We ran r2SCAN+rVV10 on monoclinic LiAs₃O₈ (C2/m) and found that its formation energy is -1.42 eV/atom.
We ran HSE06 on TiP-type zirconium monoarsenide (P6₃/mmc) (under +3.6% shear between [112̄0] and [0001]) and found that its calculated band gap is 0.00 eV. In experiments on unstrained ZrAs (P63/mmc), the band gap is 0 eV (metallic, no gap).
When orthorhombic PbCd₂Se₃ (Imm2) is calculated with PBEsol, the formation energy is -0.45 eV/atom.
We ran r²SCAN on cubic Ca₂TiGeO₆ (Fm3̄m) and found that its formation energy is -2.94 eV/atom.
We ran HSE06 on hexagonal Cu₂SnSb (P6̄m2) and found that its volume is 19.3 Å³/atom.
When monoclinic Y₄BNS₂ (P2/m) is calculated with HISS, the volume is 19.0 Å³/atom.
When trigonal YHfSbO₆ (P312) is calculated with r²SCAN, the density is 6.769 g/cm³, the mean distance to the nearest neighbour is 2.038 Å, the lattice constant a is 5.336 Å, the lattice constant c is 4.827 Å and the mean distance from the Y site to its 6 nearest neighbours is 2.314 Å.
We ran PBEsol+SOC on Ra2AuInO4 (P4/mmm) (+1.5% biaxial strain in the (110) plane) and found that its volume is 19.1 Å³/atom.
We ran r²SCAN on full-Heusler Sr₂AuBi (remark: without LO-TO splitting) and found that its highest zone-center phonon is 116 cm-1.
When orthorhombic Fr₄Au₄SeS₃ (Imm2) is calculated with r2SCAN+rVV10, the electron effective mass is 0.36 m_e.
We ran PBE0 on Sr3VPO8 (R3m) and found that its lowest optical phonon at the zone centre (negative if imaginary) is -72.23 cm⁻¹.
We ran PBEsol+DMFT on rhombohedral VGaF₆ (R3̄) (under biaxial strain of +1.5% in the (0001) plane) and found that its largest lasting moment of a d shell in the paramagnet is 1.969 μB and its largest instantaneous moment of a d shell is 2.081 μB.
When orthorhombic Hf₃NbC₄ (Pmmm) is calculated with PET-OMAD-S (machine-learned potential), the bulk modulus is 246 GPa.
We ran MACE-MPA-0 (machine-learned potential) on rhombohedral Ga₃AlAs₂Sb₂ (R3m) (+1% strain applied along the [11̄00] axis) and found that its energy relative to the unstrained cell is 0.561 meV/atom and its uniaxial stress, positive in tension is 0.675 GPa.
We ran DD-RSH-CAM+SOC on tetragonal BeZn₃Te₄ (P4̄m2) (under biaxial strain of +2.4% in the (100) plane) and found that its calculated smallest direct gap is 2.388 eV.
We ran HSE06 on Hf2MoCN2 (Imm2) (remark: doubtful: it includes the strain energy of another functional's geometry) and found that its formation energy is -1.10 eV/atom.